Benchmark for Rb6InP3S14 (C2/c)

Volume. Calculations give 27.61 Å³/atom with r2SCAN+rVV10. In the lab it is 28.03 Å³/atom (293 K, diffraction).